Computed values

WC predicts that rock-salt ZrN (+1.6% isotropic strain within the (001) plane) has an average volume per atom of 12.2 Å³/atom. Experimentally, unstrained ZrN (Fm-3m) has a volume of 11.99 Å³/atom (diffraction). PET-OMat-S (machine-learned potential) predicts that VMoO5 (I4mm) (at 5 GPa) has an average volume per atom of 16.3 Å³/atom. Experimentally, VMoO5 (P4/n) at ambient pressure has a volume of 13.30 Å³/atom (diffraction). DFT-PBE gives Ag2Cu3PdSn2 (Pm) an average volume per atom of 16.5 Å³/atom. MACE-MPA-0 (machine-learned potential) gives Pd3NiGe2Si2 (Pm) an average volume per atom of 14.9 Å³/atom. PBE+D3(BJ) gives HfSnS4 (P-3m1) (+0.5% uniaxial deformation along [11-20]) an average volume per atom of 22.2 Å³/atom. PBE+D3(BJ) predicts that BAlAsBi (R3m) has an average volume per atom of 21.8 Å³/atom. SevenNet-0 (machine-learned potential) gives CsAgO (I4/mmm) an average volume per atom of 28.6 Å³/atom. In experiments on it, the volume is 26.96 Å³/atom (diffraction). PET-OMat-S (machine-learned potential) gives Ta2B (I4/mcm) an average volume per atom of 13.8 Å³/atom. In experiments on it, the volume is 13.56 Å³/atom (diffraction). DFT-PBE predicts that HT-LiCoO2 has an average volume per atom of 8.3 Å³/atom. Measurements on it find a volume of 8.06 Å³/atom (diffraction). DFT-PBEsol gives GePb2C3 (C2/m) an average volume per atom of 17.0 Å³/atom. PBE+U predicts that double perovskite Ba2MnMoO6 (Fm-3m) has an average volume per atom of 14.2 Å³/atom. As measured, it has a volume of 13.62 Å³/atom (diffraction). DFT-PBEsol predicts that Au2CuSn (P21/m) has an average volume per atom of 17.3 Å³/atom. PET-MAD-S 1.6+D3(BJ) (machine-learned potential) gives CsPbI3 (Pm-3m) (external pressure of 2 GPa) an average volume per atom of 45.4 Å³/atom. Experimentally, CsPbI3 (Pnma) at ambient pressure has a volume of 44.39 Å³/atom (293 K, diffraction). DFT-PBE predicts that Sc2InAlN4 (C2/m) (+1.6% uniaxial deformation along [100]) has an average volume per atom of 11.3 Å³/atom. DFT-r2SCAN predicts that AgIn2Sn2 (I4mm) (-0.75% isotropic strain within the (001) plane) (remark: doubtful: this method may have relaxed the cell to another structure than the given one) has an average volume per atom of 24.8 Å³/atom. MACE-MPA-0 (machine-learned potential) predicts that Mo9PtNiCu (P4mm) (+1.6% isotropic strain within the (001) plane) has an average volume per atom of 15.0 Å³/atom.